DFT results

Compound & Symmetry & Case & Functional & Remark & Volume [Å³/atom] & experiment \\
\hline
ordered Sn₀.₅Si₀.₅O₂ & P2, #3 & under 6 GPa pressure & MACE-MPA-0 (machine-learned potential) & - & 11 & - \\
fluorite-type SrCl₂ & Fm3̄m, #225 & (001) in-plane biaxial strain of -2% & DFT-PBEsol & - & 27 & unstrained SrCl2 (Fm-3m): volume 28.23 Å³/atom (diffraction) \\
PtNiSi2 & P4mm & - & DFT-PBE & - & 13 & - \\
Cd2SSe & P-4m2 & +1.5% biaxial strain in the (001) plane & DFT-PBEsol & - & 27 & - \\
GeSnO3 & Amm2 & at 2.5 GPa & DFT-PBE & - & 13 & - \\
SrGa₂ intermetallic & P6/mmm, #191 & +1.6% uniaxial strain parallel to [11̄00] & PET-OMAD-S (machine-learned potential) & - & 25 & - \\
Cd3Y2Al3 & P-6m2 & - & DFT-PBEsol & - & 23 & - \\
Mn6AgNi & P4/mmm & - & DFT-PBEsol & doubtful & 11 & - \\
ordered SrZr₀.₅Ti₀.₅O₃ & Pmm2, #25 & - & rigid-ion Morse (force field) & doubtful & 13 & - \\
Cd2AsI & R-3m & - & DFT (LDA) & - & 25 & - \\
Al₂O₃ (aluminum oxide) & R3̄, #148 & +1% uniaxial strain parallel to [0001] & DFT-PBEsol & - & 9 & unstrained Al2O3 (R-3c): volume 8.49 Å³/atom (diffraction) \\
Rb₂CdHfSe₄ (rubidium cadmium hafnium selenide) & P6̄m2, #187 & (0001) in-plane biaxial strain of +0.75% & rev-vdW-DF2 & - & 35 & - \\
In₂AlAsSb₂ & Imm2, #44 & (100) in-plane biaxial strain of +3.6% & DFT (r2SCAN) & - & 32 & - \\
LiNbSe₃ (lithium niobium selenide) & C2/c, #15 & - & DFT (r2SCAN) & - & 22 & - \\
cubic CdS & F4̄3m, #216 & (001) in-plane biaxial strain of +1% & DFT (LDA) & - & 24 & unstrained CdS (F-43m): volume 24.81 Å³/atom (diffraction) \\
K₂AuMnF₆ (potassium gold manganese fluoride) & Fm3̄m, #225 & - & MACE-MPA-0 (machine-learned potential) & - & 17 & - \\
Sr₂TaSnO₆ (strontium tantalum tin oxide) & P4/mmm, #123 & - & AM05 & - & 14 & - \\
MgZn5O6 & Cm & -2.4% uniaxial strain along [100] & DFT-PBE & - & 12 & - \\
Sr₂CaTa₃O₉ (strontium calcium tantalum oxide) & Cmmm, #65 & - & DFT-PBE & - & 13 & - \\
LiAg intermetallic & R3̄m, #166 & - & DFT-PBE & - & 17 & LiAg (Pm-3m): volume 15.90 Å³/atom (diffraction) \\
CuAlGeSe₄ & I4̄, #82 & (100) in-plane biaxial strain of -2% & DFT-PBEsol & - & 22 & - \\
HfW2TiO8 & Pm & at 8 GPa & DFT-PBEsol & - & 11 & - \\
rhombohedral GeSe & - & - & MACE-MPA-0 (machine-learned potential) & - & 24 & GeSe (Pnma): volume 22.91 Å³/atom (diffraction) \\
SbBN₂ & P6̄m2, #187 & - & DFT (LDA) & - & 12 & - \\
CrSbO₄ & Cmcm, #63 & - & PET-OMat-S+D3(BJ) (machine-learned potential) & not the ground state & 12 & - \\
L10 PtPd & P4/mmm & - & DFT-PBE & - & 15 & - \\
WMoIrO₉ (tungsten molybdenum iridium oxide) & P4mm, #99 & under 12 GPa pressure & PET-OMAD-S (machine-learned potential) & - & 13 & - \\
MnP-type NiSi & Pnma & - & DFT-PBEsol & - & 12 & volume 12.09 Å³/atom (diffraction) \\
CsCl-type CaTl & Pm-3m & - & DFT-PBE & - & 30 & volume 28.47 Å³/atom (diffraction) \\
Ru₄Co intermetallic & R3̄m, #166 & (0001) in-plane biaxial strain of -1.2% & DFT-PBE & - & 13 & - \\
Si3GeSn2 & I-4m2 & at 2 GPa & DFT-PBE & - & 25 & - \\
hexagonal close-packed Rh & - & - & DFT (r2SCAN) & - & 14 & Rh (Fm-3m): volume 13.75 Å³/atom (diffraction) \\